Calculated properties

At the a learned potential, on a structure that the potential relaxed and DFT didn't level, Na₂Nb₄O₁₁ (C2) shows an equilibrium volume V0 from ML force field relaxation only (no DFT relaxation) of 11.94 A^3/atom, a ΔEf with both energy and relaxation from an ML potential instead of DFT of -2.761 eV per atom and a MLIP energy above competing phases (MLIP-relaxed structure, no DFT relaxation) of 29 meV per atom. In the lab, Na2Nb4O11 (C2/c) shows a volume of 12.01 Å³/atom (diffraction).
At the a learned potential, on a structure that the potential relaxed and DFT didn't level, Li₂NbN₂ (P3̄m1) shows an equilibrium volume V0 from ML force field relaxation only (no DFT relaxation) of 9.17 A^3/atom, a ΔEf with both energy and relaxation from an ML potential instead of DFT of -0.891 eV per atom and a MLIP energy above competing phases (MLIP-relaxed structure, no DFT relaxation) of 110 meV per atom.
According to a learned potential, on a structure that the potential relaxed and DFT didn't, InHfTaO₆ (P1̄) has an equilibrium volume V0 from ML force field relaxation only (no DFT relaxation) of 11.36 A^3/atom, a ΔEf with both energy and relaxation from an ML potential instead of DFT of -3.029 eV per atom and a MLIP energy above competing phases (MLIP-relaxed structure, no DFT relaxation) of 49 meV per atom.
At the a learned potential, on a structure that the potential relaxed and DFT didn't level, MgMn6In2Ga2Sn2 (P6/mmm) shows an equilibrium volume V0 from ML force field relaxation only (no DFT relaxation) of 17.24 A^3/atom, a ΔEf with both energy and relaxation from an ML potential instead of DFT of -0.090 eV per atom and a MLIP energy above competing phases (MLIP-relaxed structure, no DFT relaxation) of 22 meV per atom.
At the a learned potential, on a structure that the potential relaxed and DFT didn't level, TlAl₂TeBr₅ (P1̄) shows an equilibrium volume V0 from ML force field relaxation only (no DFT relaxation) of 33.93 A^3/atom, a ΔEf with both energy and relaxation from an ML potential instead of DFT of -1.097 eV per atom and a MLIP energy above competing phases (MLIP-relaxed structure, no DFT relaxation) of 30 meV per atom.
At the a learned potential, on a structure that the potential relaxed and DFT didn't level, NaAgI₂O₆ (P1̄) shows an equilibrium volume V0 from ML force field relaxation only (no DFT relaxation) of 17.86 A^3/atom, a ΔEf with both energy and relaxation from an ML potential instead of DFT of -0.589 eV per atom and a MLIP energy above competing phases (MLIP-relaxed structure, no DFT relaxation) of 90 meV per atom.
At the a learned potential, on a structure that the potential relaxed and DFT didn't level, Cs₂MnI₄ (I4̄2m) shows an equilibrium volume V0 from ML force field relaxation only (no DFT relaxation) of 46.00 A^3/atom, a ΔEf with both energy and relaxation from an ML potential instead of DFT of -1.379 eV per atom and a MLIP energy above competing phases (MLIP-relaxed structure, no DFT relaxation) of 46 meV per atom.
According to a learned potential, on a structure that the potential relaxed and DFT didn't, MgMn₂Ni₃Si₃ (Pnma) has an equilibrium volume V0 from ML force field relaxation only (no DFT relaxation) of 12.66 A^3/atom, a ΔEf with both energy and relaxation from an ML potential instead of DFT of -0.429 eV per atom and a MLIP energy above competing phases (MLIP-relaxed structure, no DFT relaxation) of 36 meV per atom.
At the a learned potential, on a structure that the potential relaxed and DFT didn't level, LiCu2Ga (Fm-3m) shows an equilibrium volume V0 from ML force field relaxation only (no DFT relaxation) of 12.52 A^3/atom, a ΔEf with both energy and relaxation from an ML potential instead of DFT of -0.203 eV per atom and a MLIP energy above competing phases (MLIP-relaxed structure, no DFT relaxation) of -8 meV per atom.
At the a learned potential, on a structure that the potential relaxed and DFT didn't level, MnRhPb (P4/nmm) shows an equilibrium volume V0 from ML force field relaxation only (no DFT relaxation) of 18.78 A^3/atom, a ΔEf with both energy and relaxation from an ML potential instead of DFT of -0.136 eV per atom and a MLIP energy above competing phases (MLIP-relaxed structure, no DFT relaxation) of 101 meV per atom.
At the a learned potential, on a structure that the potential relaxed and DFT didn't level, Pd6In5 (P3m1) shows an equilibrium volume V0 from ML force field relaxation only (no DFT relaxation) of 17.62 A^3/atom, a ΔEf with both energy and relaxation from an ML potential instead of DFT of -0.575 eV per atom and a MLIP energy above competing phases (MLIP-relaxed structure, no DFT relaxation) of 59 meV per atom.
According to a learned potential, on a structure that the potential relaxed and DFT didn't, Li₂Mn₂O₅ (P1̄) has an equilibrium volume V0 from ML force field relaxation only (no DFT relaxation) of 9.01 A^3/atom, a ΔEf with both energy and relaxation from an ML potential instead of DFT of -2.055 eV per atom and a MLIP energy above competing phases (MLIP-relaxed structure, no DFT relaxation) of 55 meV per atom.